Simulation summary

LiMnAs [F-43m] by r2SCAN meta-GGA → maximum magnetic moment on an individual atom 4.16 Bohr magnetons, net magnetization 0.00 T, E(lowest non-FM order) − E(FM) -182 meV per magnetic atom [expt.: LiMnAs (P4/nmm): ordered moment = 3.72 μB (for Mn, at 1.6 K, by neutron diffraction, on a powder)]